DFT results

Compound & Space group & Case & observed & Functional & Remark & Result \\
\hline
germanium diselenide (GeSe$_{2}$) & - & isolated sheet, in the unit cell of HfSe$_{2}$ & - & hybrid DFT (HSE06) & - & computed band gap 0.72 eV \\
ordered AlAs$_{0.5}$Sb$_{0.5}$ & R3m & +1.6% biaxial strain parallel to (0001) & - & PET-OMat-S+D3(BJ) (machine-learned potential) & - & volume 26.5 Å³ per atom \\
RuPdNi2Ge4 & Pm & +1.5% biaxial strain in the (001) plane, other dimensions held & - & DFT (r2SCAN) & - & computed band gap 0.00 eV \\
Ga2SeS & Pmn21 & - & - & DFT (PBEsol) & doubtful & volume 23.6 Å³ per atom \\
ordered In$_{0.5}$Ga$_{1.5}$O$_{3}$ & R32 & - & In0.5Ga1.5O3 (alloy, monoclinic beta-Ga2O3 type (dominant), C2/m): band gap 4.55 eV (film) & DFT (PBEsol) & - & computed band gap 1.87 eV \\
YScN$_{2}$ & P4/mmm & - & - & DFT (PBE) & without LO-TO splitting & highest zone-center phonon 513 cm⁻¹ \\
PtCu$_{5}$Sn$_{6}$ & C2/m & +3% biaxial strain parallel to (001) & - & DFT (PBEsol) & - & density of states within about 0.4 eV of the Fermi level 0.349 states/eV per atom; energy relative to the unstrained cell 14.52 meV/atom; mean in-plane stress, positive in tension 4.179 GPa \\
ZrWC$_{2}$ & R$\bar{3}$m & - & - & PET-OMAD-S (machine-learned potential) & - & volume 11.3 Å³ per atom \\